Simulation summary

- Bi8Rh8O27 [R3m]: r²SCAN enthalpy of formation -1.12 eV per atom
- Mo$_{17}$O$_{47}$ [P1]: r2SCAN+U enthalpy of formation -1.92 eV per atom
- ZrTlNaCl$_6$ [P$\bar{3}$1c]: r2SCAN+rVV10 enthalpy of formation -1.97 eV per atom
- Ba4AlGe3 [Pmm2]: r²SCAN enthalpy of formation -0.61 eV per atom
- AlZn$_2$Pt$_2$PdZr$_3$ [Amm2]: r²SCAN enthalpy of formation -0.90 eV per atom
- Ga$_2$Pr [P6/mmm]: r²SCAN enthalpy of formation -0.81 eV per atom [observed: formation enthalpy -207.9 kJ/mol (high-temperature direct synthesis calorimetry)]
- AgSrSi [P$\bar{6}$m2]: r²SCAN enthalpy of formation -0.35 eV per atom
- KAgThS3 [Cmcm]: r2SCAN+rVV10 enthalpy of formation -1.62 eV per atom
- AuLa$_3$O [Pnma]: r2SCAN+rVV10 enthalpy of formation -1.60 eV per atom
- CrTi2Se6 [C2/m]: r2SCAN+rVV10 enthalpy of formation -1.08 eV per atom
- TlCuPtCl6 [P312]: r2SCAN+rVV10 enthalpy of formation -0.78 eV per atom
- CdCeKSe$_3$ [Cmcm]: r2SCAN+rVV10 enthalpy of formation -1.56 eV per atom
- Sc5In2Sb [I4/mcm]: r²SCAN enthalpy of formation -0.59 eV per atom
- Ca2Zn2Sn3 [Cmcm]: r²SCAN enthalpy of formation -0.42 eV per atom
- YNiSiC [P4/nmm]: r²SCAN enthalpy of formation -0.64 eV per atom
- Zn$_2$Pt$_3$Zr [P$\bar{3}$m1]: r²SCAN enthalpy of formation -0.79 eV per atom
- Rh$_6$WTi [P$\bar{6}$m2]: r²SCAN enthalpy of formation -0.49 eV per atom
- CdTlKBr$_6$ [P312]: r2SCAN+rVV10 enthalpy of formation -1.04 eV per atom
- PaEr$_2$Rb$_2$S$_6$ [C2/m]: r2SCAN+rVV10 enthalpy of formation -2.10 eV per atom
- NpPaMg$_2$O$_8$ [Cmmm]: r²SCAN enthalpy of formation -3.08 eV per atom
- PuSr$_3$Te$_4$ [P4/mmm]: r2SCAN+rVV10 enthalpy of formation -1.86 eV per atom
- Cd$_2$CaSb$_2$ [P$\bar{3}$m1]: r2SCAN+rVV10 enthalpy of formation -0.58 eV per atom
- CsAcSiSe4 [P21/m]: r2SCAN+rVV10 enthalpy of formation -1.56 eV per atom
- Sn$_2$Pd$_3$La [C2/m]: r²SCAN enthalpy of formation -0.78 eV per atom